Computed values

Compound & Space group & Case & Functional & Remark & Highest zone-center phonon frequency [cm-1] & expt. \\
\hline
cubic NiInGe & F-43m, No. 216 & - & PBEsol & without LO-TO splitting & 197 & - \\
trigonal BaPb₂N₂ & P-3m1, No. 164 & - & LDA & without LO-TO splitting & 469 & - \\
hexagonal W & P6/mmm, No. 191 & - & EAM (force field) & doubtful: it relaxed to a cell whose proportions differ from the given one's by over 8%; without LO-TO splitting & 185 & - \\
Te & P3121 & -1% uniaxial strain along [0001] & HSE06 & without LO-TO splitting & 159 & unstrained Te (P3221): highest zone-centre phonon = 142 cm⁻¹ (Raman) \\
tetragonal Sr₂PbO₄ & I4/mmm, No. 139 & - & MACE-MPA-0 (machine-learned potential) & without LO-TO splitting & 602 & - \\
orthorhombic Zn₂Cd₃SSe₄ & Imm2, No. 44 & under biaxial strain of +0.75% in the (001) plane & Stillinger-Weber (force field) & without LO-TO splitting & 364 & - \\
rhombohedral MgIn₂HfO₆ & R3, No. 146 & [11-20] axis strained uniaxially by -1.5% & PBEsol & without LO-TO splitting & 659 & - \\
tetragonal Ba₂Ca₂As₂O & I4/mmm, No. 139 & - & PET-OMAD-S (machine-learned potential) & without LO-TO splitting & 321 & - \\
tetragonal Au₄ZnGe₂ & P4/mmm, No. 123 & - & PBEsol & without LO-TO splitting & 167 & - \\
V7Ge & Pm-3 & - & MACE-MPA-0 (machine-learned potential) & without LO-TO splitting & 174 & - \\
tetragonal ordered PtS₀.₅Se₀.₅ & P-4m2, No. 115 & [110] axis strained uniaxially by -1% & r²SCAN & without LO-TO splitting & 427 & - \\
trigonal Sn₂Hg₄Se₅Te & P3m1, No. 156 & - & r²SCAN & without LO-TO splitting & 177 & - \\